wurtzite AlAs (space group P6_3mc) / HSE06@PBE / theoretical minimum direct energy gap: 2.388 eV [experiment: AlAs (zincblende, F-43m): smallest direct gap 3.02 eV (300 K, earlier measurement quoted from literature)]
Ga2Sc3N5(100) slab (space group C2/m), 9.0 Å slab / PW91 / theoretical minimum direct energy gap: 0.945 eV
In2PSb(11-20) slab (space group R3m), 4.4 Å slab / DFT-PBE / theoretical minimum direct energy gap: 1.639 eV
AlIn4As2Sb3(11-20) slab (space group R3m), 4.5 Å slab / DFT-PBEsol / theoretical minimum direct energy gap: 1.461 eV